1. Fr3KBr4 [Cmmm], -3% uniaxial strain parallel to [010]: PET-MAD-S 1.6 (machine-learned potential) (remark: doubtful: it relaxed to a cell whose proportions differ from the given one's by over 8%) volume 46.8 Å³ per atom
2. KSrHgSb [P-43m]: DFT-LDA volume 30.2 Å³ per atom
3. NbSn2Se2S4 [C2/m], -0.75% biaxial strain in the (001) plane: r²SCAN+D3(BJ) volume 23.2 Å³ per atom
4. C7Br5N [Pc]: r²SCAN+rVV10 volume 20.1 Å³ per atom
5. Fr3RbCu4 [Pmmm], biaxial ε∥ = +1%, (001) plane: DFT (PBEsol) volume 36.5 Å³ per atom
6. TeP2O6F2 [P-3], biaxial ε∥ = +1%, (0001) plane: rev-vdW-DF2 volume 14.5 Å³ per atom
7. okayamalite (Ca2B2SiO7), +2% uniaxial strain parallel to [100]: PET-OMAD-S (machine-learned potential) volume 10.2 Å³ per atom [experimental value: unstrained Ca2B2SiO7 (P-421m): volume = 10.19 Å³/atom (diffraction)]
8. FeCo2Ni [I-4m2], biaxial ε∥ = +1.6%, (001) plane: r2SCAN meta-GGA volume 11.0 Å³ per atom